We ran DFT (r2SCAN) on TaNbPt2Pd8 in C2/m (+3% uniaxial strain along [100]) and found that its average volume per atom is 15.4 Å³/atom.
When In2Ga3As4Bi in I-4m2, No. 119 is calculated with DFT (PBEsol), the average volume per atom is 26.5 Å³/atom.
When Mg2K3F7 in I4/mmm, No. 139 is calculated with DFT (r2SCAN), the average volume per atom is 13.8 Å³/atom.
When SnCdSiO5 in C2/c, No. 15 (at 16 GPa) is calculated with r2SCAN+D3(BJ)-ATM, the average volume per atom is 10.9 Å³/atom.
In the lab, VTe2 (C2/m) shows a volume of 24.47 Å³/atom (diffraction). When 2H-vanadium ditelluride in P63/mmc, No. 194 is calculated with r2SCAN+rVV10, the average volume per atom is 26.2 Å³/atom.
Experiment gives CdSe (P63mc) a volume of 28.05 Å³/atom (diffraction). We ran optPBE-vdW on CdSe in P6222 and found that its average volume per atom is 26.8 Å³/atom.
When Zr3Y in P-6m2, No. 187 is calculated with DFT (LDA), the average volume per atom is 23.2 Å³/atom.
We ran hybrid DFT (HSE06) on Cs4Na2Li2TeSe3 in Fmm2 (at 4.5 GPa) and found that its average volume per atom is 28.4 Å³/atom.
We ran r2SCAN+SOC on InAg3Sr2 in Cm, No. 8 (at 1 GPa) and found that its average volume per atom is 26.0 Å³/atom.
When Cd2Ge2P3Sb in C2, No. 5 is calculated with PET-OMat-S+D3(BJ) (machine-learned potential), the average volume per atom is 24.2 Å³/atom.
We ran PET-OMAD-S (machine-learned potential) on Zn3STe2 in P-3m1, No. 164 and found that its average volume per atom is 20.3 Å³/atom.
We ran r2SCAN+SOC on K2AcSbS4 in P2/m and found that its average volume per atom is 28.7 Å³/atom.
We ran DFT (PBEsol) on LuRu2B2 in I4/mmm and found that its average volume per atom is 13.5 Å³/atom.
When BaClBr in Pnma, No. 62 is calculated with MS0, the average volume per atom is 34.6 Å³/atom.
We ran r2SCAN+SOC on CsRbH2S2 in Pm and found that its average volume per atom is 29.1 Å³/atom.
In the lab, unstrained NbCr2 (Fd-3m) shows a volume of 14.13 Å³/atom (diffraction). When C15 NbCr2 in Fd-3m (+1.6% uniaxial strain along [001]) is calculated with MS-B86bl, the average volume per atom is 13.6 Å³/atom.
We ran r2SCAN+D3(BJ)-ATM on TiAg3LiSe2S2 in Cmm2, No. 35 and found that its average volume per atom is 23.7 Å³/atom.
We ran DFT (LDA) on Sr2CdO3 in P-3m1 and found that its average volume per atom is 14.7 Å³/atom.
When WNa2OCl5 in I4mm, No. 107 is calculated with MACE-MPA-0 (machine-learned potential), the average volume per atom is 29.6 Å³/atom.
We ran OFR2 on ZrNbMo4 in P-3m1 and found that its average volume per atom is 16.6 Å³/atom.
When magnesium zirconate in R-3c, No. 167 is calculated with DFT (r2SCAN), the average volume per atom is 12.1 Å³/atom.
When Ta5C2Ge2Sn in R3m, No. 160 is calculated with PET-MAD-S 1.6 (machine-learned potential), the average volume per atom is 17.6 Å³/atom.
We ran DFT (r2SCAN) on Si2CGe in I-42d, No. 122 and found that its average volume per atom is 14.9 Å³/atom.
We ran hybrid DFT (HSE06) on Cu2ZrSc3 in P4/mmm, No. 123 (+1.2% biaxial strain in the (001) plane) and found that its average volume per atom is 19.9 Å³/atom.